First-principles data

A film with its surfaces parallel to the (10-10) planes of platinum (about 10 Å thick, with Rh for the outermost Pt) was studied in DFT-HSE06, where its calculated band gap equals 0.0 eV.
Within DFT-r2SCAN, Al$_{5}$As$_{6}$Ga$_{3}$Sb$_{2}$ (No. 8) is found to have a lattice constant a of 7.101 Å, a lattice constant b of 4.100 Å and a lattice constant c of 26.92 Å.
Within vdW-DF3-opt1, the (11-20) AuGa surface (No. 194) (9.6 Å film) is found to have a calculated band gap of 0.0 eV. Measurements on bulk AuGa (Pnma) find a band gap of 0 eV (a metal, no gap).
Pb$_{6}$S$_{3}$Se$_{4}$Sn$_{2}$Te (No. 8) was studied in DFT-HSE06 (remark: doubtful: it includes the strain energy of another functional's geometry), where its energy of mixing from Pb3SnS2Se2 and Pb3SnTe2Se2 in the R-3m structure equals 3.006 meV/atom.
La3Y3P2S4 (Cm) was studied in PET-MAD-S 1.6 (machine-learned potential), where its bulk modulus equals 76 GPa.
Within DFT-PBEsol, GeTeU (No. 139) is found to have a net moment of 0.6 μB per atom.
A (001) film of Pt4NiCu4 (about 7 Å thick (on the ordered crystal's own axes), with Li for the outermost Cu) was studied in LDA (VWN), where its density of states within about 0.2 eV of the Fermi level equals 0.926 states/eV per atom.
Within BEEF-vdW, the (001) O$_{5}$Sc$_{4}$ surface (No. 87) (8.6 Å film) is found to have a density of states within about 0.2 eV of the Fermi level of 0.364 states/eV per atom.
Within DFT-HSE06, the (100) HfMg$_{2}$O$_{4}$ surface (No. 12) (21.1 Å film) is found to have an ionization potential of 7.3 eV.
the (100) MgNi$_{2}$Si$_{2}$ surface (No. 139) (7.6 Å film) was studied in r2SCAN+rVV10, where its work function equals 4.7 eV.
The $\mathrm{H_{i}}$ (q = 0) defect in B$_{4}$GaP$_{4}$Sb (No. 82) (30-atom cell, from the pure elements) was studied in SevenNet-l3i5 (machine-learned potential), where its defect formation energy equals 0.7 eV.
Within rMS-RPBEl, the $\mathrm{Nb_{Mo}}$ defect in CGaMo$_{2}$ MAX phase (1 in 16) (remark: doubtful: it includes the strain energy of another functional's geometry) is found to have a substitution energy of -1.0 eV.